Calculated properties

Calculations on orthorhombic SrSn2Se4 (space group Fdd2) with HSEsol (remark: it relaxed far from the starting structure) yield a calculated band gap of 1.9 eV.
Measurements on PtSb2 (Pa-3) find a band gap of 0.1 eV. With PBE0, we obtain for pyrite-type PtSb2 (space group Pa-3) a calculated band gap of 0.6 eV.
With DD-r²SCANH with spin-orbit coupling, we obtain for Cs2AgVS4 (space group Fddd) (on the r2SCAN+rVV10 structure) a calculated band gap of 3.2 eV.
In the lab, VOCl (Pmmn) shows a band gap of 2.0 eV (bulk). With PBE0, we obtain for orthorhombic VOCl (space group Pmmn) (structure optimized with r2SCAN+rVV10+U) a calculated band gap of 3.8 eV.
With HSE06, corrected for spin-orbit coupling, we obtain for wulfenite (PbMoO4) a calculated band gap of 3.8 eV.
Experimentally, ZnSnAs2 (I-42d) has a band gap of 0.73 eV. With QSGW with the vertex, we obtain for chalcopyrite ZnSnAs2 (cell and ions relaxed in r2SCAN+rVV10) a calculated band gap of 0.8 eV.
Experimentally, Er2CdS4 (Fd-3m) has an optical gap of 1.8 eV (spinel, approximate, optical absorption). Calculations on Er2CdS4 spinel with PBE+D3 (remark: 4f levels left out) yield a calculated band gap of 1.1 eV.
In the lab, TlInSe2 (I4/mcm) shows a band gap of 1.18 eV (300 K, optical absorption edge). Calculations on TlSe-type TlInSe2 with BEEF-vdW yield a calculated band gap of 0.9 eV.
Calculations on orthorhombic Cs2CrO4 (space group Pnma) with HSE06+D3 yield a calculated band gap of 4.8 eV.
Measurements on CdSb (Pbca) find a band gap of 0.45 eV (298 K). Calculations on CdSb (space group Pbca) with r²SCANh yield a calculated band gap of 0.7 eV.
Calculations on cubic GdB6 (space group Pm-3m) with HSE06+D3 yield a calculated band gap of 0.0 eV.
Measurements on LiBO2 (P21/c) find an optical gap of 7.56 eV (vacuum-UV transmission cutoff). Calculations on LiBO2 (space group P21/c) with GGA-PBE yield a calculated band gap of 5.2 eV.